{"formula": "Cs₂LiAgBrCl₃", "sg": "Pmm2", "xc": "vdW-DF-cx", "remark": "doubtful: it includes the strain energy of another functional's geometry", "formation energy [eV atom⁻¹]": -1.80}
{"formula": "Y₃BiO₄Se₂", "sg": "Amm2", "xc": "r²SCAN+rVV10", "formation energy [eV atom⁻¹]": -2.85}
{"formula": "ZrPd₃", "sg": "I4/mmm", "xc": "SOGGA", "formation energy [eV atom⁻¹]": -0.79, "measured": "ZrPd3 (P63/mmc): formation enthalpy -338 kJ/mol"}
{"formula": "TaPt₂Se₃Te₃", "sg": "Cm", "xc": "OFR2", "remark": "doubtful: it includes the strain energy of another functional's geometry", "formation energy [eV atom⁻¹]": -0.40}
{"formula": "Zr₄CuGa", "sg": "P4/mcc", "xc": "DFT-PBEsol", "formation energy [eV atom⁻¹]": -0.30}
{"formula": "Sb₂S₂Te", "sg": "R3̄m", "xc": "rMS-RPBEl", "remark": "doubtful: it includes the strain energy of another functional's geometry", "formation energy [eV atom⁻¹]": -0.05}
{"formula": "Ba₂Au₅Sb₂As", "sg": "P4̄m2", "xc": "DFT-HSE06", "remark": "doubtful: it includes the strain energy of another functional's geometry", "formation energy [eV atom⁻¹]": -0.51}
{"formula": "Ta₃NbV", "sg": "C2/m", "xc": "PET-OMat-S (machine-learned potential)", "formation energy [eV atom⁻¹]": 0.04}
{"formula": "Ti₂NbRu₃", "sg": "P4/mmm", "xc": "vdW-DF-cx", "formation energy [eV atom⁻¹]": -0.58}
{"formula": "ordered AlP₀.₄Sb₀.₆", "sg": "Imm2", "xc": "SCAN+rVV10", "remark": "doubtful: it includes the strain energy of another functional's geometry", "formation energy [eV atom⁻¹]": -0.36}
{"formula": "hexagonal W₂N₃", "xc": "PET-MAD-S 1.6 (machine-learned potential)", "remark": "doubtful: it includes the strain energy of another functional's geometry", "formation energy [eV atom⁻¹]": -0.22}
{"formula": "Mn₂Ga₂Si", "sg": "P3̄m1", "xc": "DFT-PBEsol", "formation energy [eV atom⁻¹]": -0.21}
{"formula": "Ta4NbC5", "sg": "I4/m", "xc": "SevenNet-l3i5 (machine-learned potential)", "formation energy [eV atom⁻¹]": -0.61}
{"formula": "Zr₄NbGa₃", "sg": "I4/mcm", "xc": "DFT-HSE06", "formation energy [eV atom⁻¹]": -0.57}
{"formula": "YPd₃Ga₄", "sg": "P4/mmm", "xc": "DFT-PBEsol", "formation energy [eV atom⁻¹]": -0.63}
{"formula": "NiBiSe", "sg": "P2₁3", "xc": "DFT-r2SCAN", "formation energy [eV atom⁻¹]": -0.25}
{"formula": "Sc₂AsSe", "sg": "R3̄m", "xc": "OFR2", "remark": "doubtful: it includes the strain energy of another functional's geometry", "formation energy [eV atom⁻¹]": -1.67}
{"formula": "Ir₄Ni", "sg": "I4/m", "xc": "PET-OMat-S (machine-learned potential)", "formation energy [eV atom⁻¹]": -0.01}
{"formula": "CsCl-type TiRu", "xc": "DFT (LDA)", "remark": "doubtful: it includes the strain energy of another functional's geometry", "formation energy [eV atom⁻¹]": -0.76, "measured": "formation enthalpy -154 kJ/mol (calorimetry)"}
{"formula": "Mg4ZnSTe4", "sg": "P1", "xc": "SevenNet-l3i5 (machine-learned potential)", "formation energy [eV atom⁻¹]": -0.87}
{"formula": "ZnSiSb2", "sg": "I-42d", "xc": "DFT (LDA)", "remark": "doubtful: it includes the strain energy of another functional's geometry", "formation energy [eV atom⁻¹]": 0.06}
{"formula": "ordered Mg₂Si₀.₅Ge₀.₅O₄", "sg": "F4̄3m", "xc": "SevenNet-0+D3(BJ) (machine-learned potential)", "formation energy [eV atom⁻¹]": -2.68}
{"formula": "Cr₃Rh₄", "sg": "C2/m", "xc": "SOGGA11", "remark": "doubtful: it includes the strain energy of another functional's geometry", "formation energy [eV atom⁻¹]": -0.06}
{"formula": "ordered Cd₀.₂₅Hg₀.₂₅Zn₀.₅Se", "sg": "Pm", "xc": "DFT-r2SCAN", "formation energy [eV atom⁻¹]": -0.65}
{"formula": "Cs2Li2SiO4", "sg": "P-1", "xc": "SevenNet-0+D3(BJ) (machine-learned potential)", "formation energy [eV atom⁻¹]": -2.30}
{"formula": "ordered PbS₀.₂Se₀.₈", "sg": "I4/m", "xc": "DFT-HSE06", "remark": "doubtful: it includes the strain energy of another functional's geometry", "formation energy [eV atom⁻¹]": -0.60}
{"formula": "KNa₂P", "sg": "Fm3̄m", "xc": "DFT-HSE06", "formation energy [eV atom⁻¹]": -0.31}
{"formula": "InSnAu₄Sb₂Bi₄", "sg": "Pm", "xc": "vdW-DF3-opt2", "remark": "doubtful: it includes the strain energy of another functional's geometry", "formation energy [eV atom⁻¹]": -0.01}
{"formula": "ordered Al₀.₇₅Ga₀.₂₅SF", "sg": "P3m1", "xc": "r²SCAN+D3(BJ)", "formation energy [eV atom⁻¹]": -2.10}
{"formula": "Na₃ScF₆", "sg": "P2₁/c", "xc": "r²SCAN+D3(BJ)", "formation energy [eV atom⁻¹]": -3.55}
{"formula": "ordered AlP₀.₈Sb₀.₂", "sg": "I4̄", "xc": "SCAN+rVV10", "remark": "doubtful: it includes the strain energy of another functional's geometry", "formation energy [eV atom⁻¹]": -0.60}
{"formula": "Zr3SiGe2", "sg": "C2/c", "xc": "DFT-r2SCAN", "formation energy [eV atom⁻¹]": -0.90}